First-principles data

Within PET-OMAD-S (machine-learned potential), Pb7SSe3Te3 (Cm) is found to have a volume of 30.2 Å³ per atom.

Within Stillinger-Weber (force field), cadmium mercury zinc telluride (Cd2Hg3ZnTe6) (P3m1) (ordering with P3m1 symmetry, 40% of pairs unlike) is found to have a volume of 32.8 Å³ per atom.

indium gallium aluminum oxide (InGaAl2O6) (R3) (under uniaxial strain of +2% in the [0001] direction, other dimensions fixed) was studied in RPBE, where its energy relative to the unstrained cell equals 3.841 meV/atom and its uniaxial stress, positive in tension equals 5.899 GPa.

As measured, unstrained In2Ge2O7 (C2/m) has a volume of 12.54 Å³/atom (diffraction). Within MACE-MPA-0+D3(BJ) (machine-learned potential), thortveitite-type indium germanate (C2/m) (uniaxial [001] strain of -2.4%) is found to have a volume of 13.2 Å³ per atom.

WCoNi2 (F-43m) was studied in EAM (force field), where its volume equals 12.4 Å³ per atom.

chromium niobium sulfide (CrNb3S6) (P6322) ((10-10) plane strained biaxially by +1.5%) was studied in DFT-PBEsol, where its volume equals 17.2 Å³ per atom.

Measurements on SnSSe (alloy, P-3m1) find a band gap of 1.59 eV (nanostructure, diffuse reflectance). Within DFT-HSE06, 1T-SnSSe is found to have a computed band gap of 1.47 eV.

rutile WO2 (P42/mnm) was studied in DFT (LDA), where its density of states within about 0.2 eV of the Fermi level equals 0.237 states/eV per atom.